ordered Ge1.5Si1.5N4 (P-6, No. 174), under an applied pressure of 5 GPa | PBE | lattice constant a 7.820 Å | lattice constant c 2.993 Å | density 4.339 g/cm³ | mean distance to the nearest neighbour 1.763 Å | shortest distance from Si to its first shell of neighbours 1.731 Å | longest distance from Si to its first shell of neighbours 1.753 Å
VSe2, 2D form, ε_biax = +0.5% in plane | PBEsol (remark: not the ground state; doubtful) | density of states within about 0.2 eV of the Fermi level 0.700 states/eV per atom | spin polarisation near the Fermi level -11.45 % | largest spin moment on one atom 0.307 μB
SrCaHfPbO6 (F-43m) | r2SCAN | electron effective mass 0.34 electron masses
face-centered cubic Ti | r2SCAN | density of states within about 0.2 eV of the Fermi level 1.561 states/eV per atom | mean Fermi velocity 3.489 10⁵ m/s | shear modulus (Hill average) 39.22 GPa | Young's modulus (Hill average) 105.3 GPa | elastic constant C11 135.1 GPa | elastic constant C12 99.92 GPa; vs lab value: Ti (P63/mmc): Young's modulus 116 GPa (ultrasonic pulse-echo); Ti (α (hcp), P63/mmc): shear modulus 42 GPa (polycrystal, 298 K)
Ni3Sn2Sb2 (Cm), -2% biaxial strain in the (001) plane | LDA | lattice constant a 11.79 Å | lattice constant b 3.912 Å | lattice constant c 5.312 Å | density 9.152 g/cm³ | mean distance to the nearest neighbour 2.519 Å | shortest distance from Sn to its first shell of neighbours 2.469 Å
HfTiSi4N8 (Pm) | PBEsol (remark: doubtful) | electron effective mass 1.69 electron masses
Mg3Sb2 (P-3m1, No. 164) | PET-OMat-S (machine-learned potential) | bulk modulus 42 GPa; vs lab value: bulk modulus 36.4 GPa (resonant ultrasound spectroscopy)
cubic K3Sb (Fm-3m, No. 225), under an applied pressure of 1 GPa | PBE+D3 | calculated band gap 1.09 eV; vs lab value: K3Sb (cubic, Fm-3m): band gap 1.4 eV (p-type photocathode)